## BaCaGaIr [R3m]
WC results
remark: doubtful
mean Fermi velocity: 2.226 10⁵ m/s

## B2Co2Nb [Fmmm]
HSE06 results
volume: 9 Å³/atom

## Br4Cl2Rb2Ti [I4/mmm]
r2SCAN results
remark: doubtful
hole mass (harmonic mean over directions): 1.122 m_e

## ordered TaSi0.5Ge0.5 [P2/m]
WC results
calculated band gap: 0.0 eV

## Co3NbRu3Ta [P4mm]
PBEsol results
resistivity at 300 K: 26 μΩ cm

## Ag4LaMg2Sr5 [I4/mmm]
PBEsol results
bulk modulus: 30 GPa

## HfMg2O4 [C2/m]
r2SCAN results
elastic Debye temperature: 497.8 K

## ordered Si0.5Sn0.5 [R-3m], -0.5% uniaxial strain along [0001]
GFN1-xTB (tight binding) results
energy relative to the unstrained cell: 0.161 meV/atom
uniaxial stress, positive in tension: -0.438 GPa

## Ta2V3CN4 [P3m1]
HSE06 results
calculated band gap: 0.0 eV

## CdGaNaO4Zn [I-4]
PBEsol results
remark: doubtful
static dielectric constant: 9

## Hf2OTi2 [P4/mmm], +1% uniaxial strain along [110]
r2SCAN results
mean transverse strain: -0.207 %

## CMo2 [Pnnm]
r2SCAN+D3(BJ)+SOC results
density of states within about 0.2 eV of the Fermi level: 0.542 states/eV per atom

## CoPdSi2 [Pmc21]
PBEsol results
formation energy: -0.6 eV/atom

## As4SiSnZn2 [I-42m], at 1.5 GPa
PBEsol results
lowest optical phonon at the zone centre (negative if imaginary): 60.68 cm⁻¹

## AgIr2Sc3 [Cmmm]
HSE06 results
density of states within about 0.2 eV of the Fermi level: 0.403 states/eV per atom

## Ca2CdSi [Fm-3m]
HSE06 results
formation energy: -0.3 eV/atom

## CuGa3Rh2Sc3 [P-62m]
PBEsol results
density of states within about 0.2 eV of the Fermi level: 0.626 states/eV per atom

## tetragonal O3SrZr [I4/mcm]
r2SCAN+D3(BJ)-ATM results
volume: 14 Å³/atom
experimental value: O3SrZr (Pnma): volume 13.79 Å³/atom (diffraction)

## AlCu2OSe3Tl [P1]
r2SCAN results
remark: doubtful: the gap is so narrow that the bands may be crossed or inverted
calculated smallest direct gap: 0.024 eV

## GeLi2PbS2SeTe [Cm]
MS2 results
remark: doubtful
electron effective mass: 0.36 m_e

## Ba2O6TaTi [Fm-3m]
HSE06 results
volume: 13 Å³/atom

## S2SeZn3 [P31m]
Stillinger-Weber (force field) results
volume: 21 Å³/atom

## O8PtSe2 [C2/m]
HSE06+D3 results
calculated band gap: 3.7 eV

## TiCo2P2 [P-3m1]
LDA results
density of states within about 0.2 eV of the Fermi level: 0.769 states/eV per atom